PBEsol predicts that Pt₂Ag (space group P3̄m1) has a volume of 15.4 Å³ per atom.

r2SCAN+rVV10 predicts that Ga2S2Te (space group I41md) has a volume of 25.3 Å³ per atom.

HSE06 predicts that rutile tin dioxide has a volume of 12.1 Å³ per atom. In experiments on SnO2 (P42/mnm), the volume is 11.92 Å³/atom (diffraction).

PBEsol predicts that LaPdGa₂ (space group Cmcm) has a volume of 20.7 Å³ per atom.

PBEsol predicts that ordered Hf₂CTe₀.₅Se₀.₅ (space group R3m) (2/2 SL) has a volume of 16.2 Å³ per atom.

SCAN+rVV10 gives MnCoNi₂ (space group P4/mmm) (remark: doubtful: it relaxed to a cell whose proportions differ from the given one's by over 8%) a volume of 11.2 Å³ per atom.

PBEsol gives ordered Hf₀.₅Zr₀.₅GeSe₄ (space group I4̄) a volume of 22.4 Å³ per atom.

PET-OMat-S (machine-learned potential) gives TiTaV₂Ge₂ (space group P4mm) a volume of 15.3 Å³ per atom.

PBEsol gives ordered IrCoSi₀.₅Ge₀.₅ (space group P4/nmm) (2/2 SL) a volume of 12.6 Å³ per atom.

PET-OMat-S (machine-learned potential) predicts that ordered Cs₂.₅K₀.₅Sb₀.₅As₀.₅ (space group P3m1) (2/2 SL) has a volume of 52.4 Å³ per atom.

r2SCAN gives NbW₃ (space group Immm) a volume of 16.3 Å³ per atom.

PET-OMat-S (machine-learned potential) predicts that Sc₂AsBi (space group R3̄m) has a volume of 23.8 Å³ per atom.

PBEsol gives CoPdSi₂ (space group Pmn2₁) (2/2 SL) a volume of 12.9 Å³ per atom.

r2SCAN predicts that Zr4NiCo (space group I422) has a volume of 18.2 Å³ per atom.

PBEsol gives ordered Ba₀.₅Ca₀.₅Si₂ (space group P6/mmm) (2/2 SL) a volume of 22.1 Å³ per atom.

HSE06 gives Ge2HfZrO6 (space group Pc) (2 + 2 superlattice) a volume of 14.1 Å³ per atom.

MACE-MPA-0 (machine-learned potential) gives CuAgAl₂O₄ (space group R3̄m) (1/1 SL) a volume of 10.9 Å³ per atom.

r2SCAN gives CoPt3 (space group Pm-3m) a volume of 14.5 Å³ per atom. When it is measured, the volume is 14.06 Å³/atom (diffraction).

r2SCAN predicts that TiSnO₄ (space group Pca2₁) (2/2 SL) has a volume of 11.1 Å³ per atom.

PBEsol predicts that WIr₂Pt₂ (space group P4/n) (2/2 SL) has a volume of 14.7 Å³ per atom.

PBEsol predicts that ordered Y₂CSe₀.₅S₀.₅ (space group R3m) (1/1 SL) has a volume of 19.1 Å³ per atom.

PBEsol gives Cu₃Ti (space group Pmmn) a volume of 12.4 Å³ per atom.

MACE-MPA-0 (machine-learned potential) predicts that LiHg₂InS₄ (space group I4̄) has a volume of 25.1 Å³ per atom.

SevenNet-0 (machine-learned potential) gives ScInNb2O8 (space group P21) (2 + 2 superlattice) a volume of 12.4 Å³ per atom.

PBEsol gives TiTcNiAl (space group F4̄3m) a volume of 13.2 Å³ per atom.

PBEsol gives Ta₅Cu (space group P4/mmm) a volume of 16.6 Å³ per atom.

SCAN gives ordered Na₀.₅Li₀.₅TaO₃ (space group R3) (1/1 SL) a volume of 11.2 Å³ per atom.

r2SCAN+D3(BJ) predicts that ZrVTe₄ (space group P3̄m1) (2/2 SL) has a volume of 27.9 Å³ per atom.

HSE06 predicts that ordered MgS₀.₅Te₀.₅ (space group I4̄2d) has a volume of 27.6 Å³ per atom.

PET-OMat-S (machine-learned potential) predicts that SnAu (space group P6/mmm) (2/2 SL) has a volume of 23.8 Å³ per atom. In experiments on SnAu (P63/mmc), the volume is 22.35 Å³/atom (diffraction).

r2SCAN predicts that TaNbMo8 (space group P4/n) (2 + 2 superlattice) has a volume of 16.1 Å³ per atom.

TM gives Ce₂O₃ (cerium(III) oxide) (space group P3̄m1) a volume of 15.1 Å³ per atom. Experimentally, Ce2O3 (P321) has a volume of 15.80 Å³/atom (diffraction).